crystal  symmetry  case  method  remark  result  expt.
ZnHgCd₂Se₄  No. 6  -  Stillinger-Weber (force field)  -  V/N 26.5 A^3/atom  -
Ga₂InTeSe₂  No. 156  -  revPBE0  -  calculated bandgap 1.51 eV  -
Zr₃HfSe₆Te₂  No. 156  at p = 4.5 GPa  LDA (VWN)  -  calculated bandgap 0.00 eV  -
Fe₂Ba₃O₅  No. 71  -  CHGNet 0.3.0 (machine-learned potential)  -  bulk elastic modulus 72 GPa  -
Ir₂ZnGe  No. 225  -  vdW-DF2  -  C44 28.92 GPa; Poisson's ratio (Hill) 0.415; vL (polycrystal) 3.672 km s⁻¹; polycrystalline transverse sound velocity 1.396 km s⁻¹; Debye temperature (elastic) 188.4 K  -
Y₂Sr₂O₅  No. 123  -  LDA  -  calculated bandgap 2.00 eV  -
cubic AlLaO₃  -  under biaxial strain of +1% in the (001) plane  LDA  -  calculated smallest direct gap 3.419 eV  unstrained AlLaO3 (perovskite, R-3c): band gap 5.6 eV
Sn₄Ag₂Co  No. 12  at the lattice parameters of PdAg₂Sn₄  r²SCAN  -  Debye temperature (elastic) 234.0 K  -
H₂AlCl₅  No. 1  -  LDA  -  effective mass of electrons 0.54 m_0  -
HfSiO₄  No. 65  under biaxial strain of -1.2% in the (010) plane  GGA-PBEsol  -  V/N 9.9 A^3/atom  unstrained HfSiO4 (I41/amd): volume 10.73 Å³/atom (diffraction)
C₇H₆Bi₂  No. 4  -  HSE06+D3  -  calculated bandgap 1.79 eV  -
Ir₂FeV  No. 47  -  TM  -  magnetic moment per atom 0.61 μB per atom  -
Hf₄S  No. 221  -  GGA-PBEsol  -  bulk elastic modulus 136 GPa  -
Hg₃Mn₂Hf  No. 123  -  HSE03  -  DOS near EF (about ±0.4 eV) 0.494 states/eV per atom; largest on-site spin moment 4.607 μ_B  -
Ag₂SrC₂O₆  No. 147  -  HSE  -  calculated smallest direct gap 4.797 eV  -
Rh₈Ge  No. 139  -  PET-MAD-S 1.6 (machine-learned potential)  -  V/N 13.8 A^3/atom  -
TiAl₂BaO₆  No. 123  -  LAK  -  harmonic mean of the directional hole effective masses 2.017 m_0  -
RbCuAlF6  P312  -  r²SCAN  doubtful: the average over energy may be far from the value at the Fermi level itself, and can even change the other way  DOS near EF (about ±0.2 eV) 0.591 states/eV per atom  -
Cs₆OTe₂  No. 164  at p = 0.5 GPa  r²SCAN  -  absorption edge at α = 10 μm⁻¹ 3.094 eV; 589 nm reflectivity 15.78 %; refractive index n (λ = 589 nm) 2.318; Im(ñ) at 589 nm 0.001; refractive index n (λ = 193 nm) 1.396; Im(ñ) at 193 nm 0.924  -
Fe2Pt  Fd-3m  spins parallel  LDA+SOC  -  DOS near EF (about ±0.2 eV) 0.980 states/eV per atom; largest on-site spin moment 2.120 μ_B; highest atom-resolved orbital moment mL in absolute value 0.059 μ_B  -
MgZnHg2Te4  I-42m  -  GGA-PBEsol  -  crystal density 6.394 g cm⁻³; mean nearest-neighbour distance 2.701 Å; cell length a 6.413 Å; unit cell dimension c 12.65 Å; average nearest-neighbor distance at the 4-coordinate Zn site 2.637 Å  -
AlCu₂Au  No. 11  -  PET-OMAD-S (machine-learned potential)  -  G_VRH 30.33 GPa; Young's modulus E in the Hill approximation 84.59 GPa; ΔE relative to P4/mmm 27.85 meV/atom; Poisson's ratio (Hill) 0.395; vL (polycrystal) 4.035 km s⁻¹; polycrystalline transverse sound velocity 1.683 km s⁻¹  -
Al₅IrPdSr  No. 44  -  LDA  -  calculated bandgap 0.00 eV  -
ScZn₂LiO₄  No. 40  -  AM05  doubtful  harmonic mean of the directional hole effective masses 3.402 m_0  -